We ran DFT (PBEsol) on Ga2AlP3 (gallium aluminum phosphide) [Cm, #8] and found that its mean atomic volume is 20.2 Å³/atom.
When InBP2 [P-4m2, #115] (under biaxial strain of +3% in the (001) plane) is calculated with DFT (PBEsol), the mean atomic volume is 18.2 Å³/atom.
We ran RPBE on wurtzite GaN [P63mc, #186] and found that its mean atomic volume is 12.2 Å³/atom. Measurements on it find a volume of 11.52 Å³/atom (diffraction).
When Sr2NbSnO6 (strontium niobium tin oxide) [P4/mmm, #123] is calculated with MACE-MPA-0 (machine-learned potential), the mean atomic volume is 13.8 Å³/atom.
When SrN2 [I4/mmm] is calculated with rev-vdW-DF2, the mean atomic volume is 15.3 Å³/atom.
When ZrTiSi4 (zirconium titanium silicide) [Amm2, #38] is calculated with DFT (PBEsol), the mean atomic volume is 15.1 Å³/atom.
When Co3NiSi8 (cobalt nickel silicide) [Pm-3m, #221] (under biaxial strain of -1.5% in the (110) plane) is calculated with PET-OMAD-S (machine-learned potential), the mean atomic volume is 12.3 Å³/atom.
We ran r2SCAN+rVV10 on Ga2TeSe [R3m] (-1.5% biaxial strain in the (0001) plane) and found that its mean atomic volume is 26.9 Å³/atom.
When Fe2Ti2Ba2As4O [I4/mmm, #139] is calculated with DFT (PBE) (remark: doubtful), the mean atomic volume is 20.0 Å³/atom. Experiment gives it a volume of 20.16 Å³/atom (298 K, diffraction).
We ran PET-OMat-S (machine-learned potential) on Ni3Fe [R-3m] and found that its mean atomic volume is 11.0 Å³/atom. In the lab, Ni3Fe (Pm-3m) shows a volume of 11.14 Å³/atom (diffraction).
We ran r2SCAN meta-GGA on Mg5Zn2O7 (magnesium zinc oxide) [C2/m, #12] and found that its mean atomic volume is 9.4 Å³/atom.
When PbSnO2 (lead tin oxide) [P4mm, #99] (under uniaxial strain of +1% in the [001] direction) is calculated with PBE+D3, the mean atomic volume is 19.9 Å³/atom.
We ran r2SCAN meta-GGA on In4N3P [Pmm2, #25] and found that its mean atomic volume is 17.8 Å³/atom.
When Li2CuI3 (lithium copper iodide) [P-3m1, #164] is calculated with PET-OMat-S (machine-learned potential), the mean atomic volume is 25.8 Å³/atom.
We ran LAK on AlB2-type NbB2 and found that its mean atomic volume is 9.5 Å³/atom.
We ran DFT-LDA on Tl2Ge2Cl3Br3 [P-4m2, #115] and found that its mean atomic volume is 27.9 Å³/atom.